Computed values

We ran GGA-PBEsol on K4PtNiH4 (P4/mmm) (-3% uniaxial strain along [110], other dimensions held) and found that its lowest zone-center optical phonon frequency (negative if imaginary) is 31.72 cm⁻¹.
When rhombohedral ordered Sc$_{0.5}$In$_{0.5}$N (No. 166) is calculated with GGA-PBEsol, the unit-cell edge length a is 3.252 Å, the lattice parameter c is 15.57 Å, the D$_{calc}$ is 6.561 g/cm³, the average nearest-neighbor distance is 2.264 Å, the shortest N–neighbor distance in the first coordination shell is 2.245 Å and the distance from nitrogen to the furthest atom in its first coordination sphere is 2.321 Å.
When GeSiO4 (Cmmm) (+1.6% uniaxial strain along [100]) is calculated with PET-OMAD-S (machine-learned potential), the strain energy per atom is 3.234 meV/atom and the stress along the uniaxial loading direction (positive for tension) is 7.293 GPa.
When monoclinic Nb$_{2}$ReWZr$_{2}$ (No. 12) is calculated with r²SCAN, the electronic DOS in a window of about ±0.2 eV centered on the Fermi energy is 0.579 states/eV per atom.
When orthorhombic NbSe$_{4}$Ti (No. 31) is calculated with MACE-MPA-0 (machine-learned potential), the volume is 22.1 A^3/atom.
We ran PBE0@PBE on monoclinic ordered Hf$_{0.5}$Zr$_{0.5}$S$_{2}$ (No. 10) (biaxially strained by +2% in the (100) plane) and found that its calculated VBM–CBM gap is 2.42 eV.
When orthorhombic Ba$_{2}$O$_{6}$TiZr (No. 38) (under +1.12% shear between [010] and [100]) is calculated with PBE+U (remark: doubtful), the reciprocal of the direction-averaged inverse hole effective mass is 1.211 mₑ.
We ran GGA-PBEsol on a two-dimensional crystal of BiBr$_{6}$Sb (remark: without LO-TO splitting) and found that its maximum zone-center phonon frequency (no LO-TO splitting) is 200 cm⁻¹.
When orthorhombic HfO$_{8}$SnZr$_{2}$ (No. 38) (under +4.5% shear between [001] and [100]) is calculated with GGA-PBEsol, the electron effective mass is 0.54 mₑ.
We ran PBE+D3 on a sheet of Sn3S4Se2 and found that its CBM depth below vacuum is 5.15 eV.
We ran PET-MAD-S 1.6 (machine-learned potential) on tetragonal CHfNW (No. 123) and found that its volume is 11.0 A^3/atom.
When tausonite (strontium titanium trioxide) is calculated with GGA-PBE (remark: without LO-TO splitting), the maximum zone-center phonon frequency (no LO-TO splitting) is 510 cm⁻¹. Experiment gives it a highest zone-centre phonon of 546.1 cm⁻¹ (cubic perovskite, single crystal, 300 K, FTIR reflectivity).
We ran r2SCANh on trigonal BiClMn$_{2}$ (No. 156) (at a pressure of 6 GPa) and found that its calculated VBM–CBM gap is 0.00 eV.
We ran GGA-PBE on orthorhombic O$_{9}$TeW$_{2}$ (No. 65) (under +1.5% shear between [100] and [001]) and found that its strain energy per atom is 0.641 meV/atom and its shear stress τ is 0.903 GPa.
We ran SevenNet-l3i5 (machine-learned potential) on trigonal ordered CdS$_{0.5}$Se$_{0.5}$ (No. 156) (at a pressure of 1 GPa) (remark: without LO-TO splitting) and found that its maximum zone-center phonon frequency (no LO-TO splitting) is 249 cm⁻¹.
We ran SevenNet-0 (machine-learned potential) on orthorhombic Ge$_{5}$Si (No. 44) (biaxially strained by +1% in the (001) plane) and found that its strain energy per atom is 1.137 meV/atom and its mean in-plane normal stress in the tension-positive convention is 0.775 GPa.
When tetragonal HfLi$_{2}$O$_{6}$W (No. 83) is calculated with WC (remark: doubtful: it includes the strain energy of another functional's geometry), the formation energy from the elements is -2.51 eV/atom.
When a sheet of Nb3S4Se2 is calculated with GGA-PBE, the vacuum work function is 5.81 eV.
When monoclinic ordered Sc$_{0.8}$Al$_{0.2}$N (No. 12) is calculated with GGA-PBE (remark: doubtful: the gap is so narrow that the bands may be inverted), the reciprocal of the direction-averaged inverse hole effective mass is 0.387 mₑ.
We ran LDA+SOC on 2H-tungsten(IV) telluride and found that its volume is 24.1 A^3/atom.
We ran GFN1-xTB (tight binding) on orthorhombic Al$_{3}$As$_{2}$InP$_{2}$ (No. 25) (at a pressure of 1.5 GPa) and found that its volume is 22.2 A^3/atom.
We ran GGA-PBE on cubic AlCoMnTa (No. 216) and found that its Poisson's ratio (Hill) is 0.256, its polycrystalline longitudinal elastic wave velocity v$_{l}$ is 6.104 km s⁻¹, its polycrystalline shear wave velocity is 3.498 km s⁻¹ and its Θ$_{D}$ (elastic) is 490.0 K.
When rhombohedral ordered GaP$_{0.2}$As$_{0.8}$ (No. 160) (biaxially strained by +1% in the (0001) plane) is calculated with r²SCAN, the reciprocal of the direction-averaged inverse hole effective mass is 0.154 mₑ, the strain energy per atom is 2.274 meV/atom and the mean in-plane normal stress in the tension-positive convention is 1.701 GPa.
When trigonal ordered In$_{0.5}$Al$_{0.5}$Sb (No. 156) (biaxially strained by +2.4% in the (0001) plane) is calculated with GGA-PBE, the unit-cell edge length a is 4.640 Å, the lattice parameter c is 7.389 Å, the D$_{calc}$ is 4.644 g/cm³, the average nearest-neighbor distance is 2.769 Å, the shortest Al–neighbor distance in the first coordination shell is 2.710 Å and the distance from aluminum to the furthest atom in its first coordination sphere is 2.795 Å.
We ran GGA-PBE on CuGaO2 (P3m1) and found that its formation energy from the elements is -1.01 eV/atom.
We ran r²SCAN on wurtzite BeS (P63mc) and found that its volume is 14.5 A^3/atom.
We ran GGA-PBEsol on rhombohedral InN$_{4}$Y$_{3}$ (No. 166) and found that its formation energy from the elements is -1.38 eV/atom.
We ran GGA-PBE on rhombohedral ordered AlP$_{0.2}$As$_{0.8}$ (No. 160) and found that its volume is 23.0 A^3/atom.
We ran GW (G0W0 from PBE) on rock-salt PbTe (Fm-3m) (+1.2% uniaxial strain along [001]) and found that its calculated VBM–CBM gap is 1.07 eV. Experiment gives unstrained PbTe (Fm-3m) a band gap of 0.29 eV (bulk).
We ran LDA on hexagonal MoSeTe (No. 187) (biaxially strained by +1.5% in the (0001) plane) and found that its calculated lowest direct bandgap is 0.565 eV.
We ran HSEsol on trigonal La$_{2}$Lu$_{2}$O$_{9}$Y$_{2}$ (No. 156) and found that its calculated VBM–CBM gap is 5.09 eV.
We ran PET-OMAD-S (machine-learned potential) on W7Mo (C2/m) (+2.4% biaxial strain in the (001) plane, other dimensions held) and found that its strain energy per atom is 34.93 meV/atom and its mean in-plane normal stress in the tension-positive convention is 14.16 GPa.